DFT results

At the r2SCAN level, Hf2NbTa2C5 (Imm2) shows a density of electronic states g(E) within roughly 0.2 eV on either side of the Fermi level of 0.289 states/eV per atom.
At the PBE level, Fe3Mn2Si3 (Ibam) shows a maximum local spin moment of 2.100 μ_B.
At the PBEsol level, Al2O3 (R-3) shows a total-energy difference E − E_Cmc21 of -61.60 meV atom⁻¹.
At the PET-MAD-S 1.6 (machine-learned potential) level, CsCuO2 (Cmcm) ((001)-plane biaxial strain: +1.5%) shows a mean atomic volume of 22.4 Å^3/atom. As measured, unstrained CsCuO2 (Cmcm) has a volume of 21.59 Å³/atom (diffraction).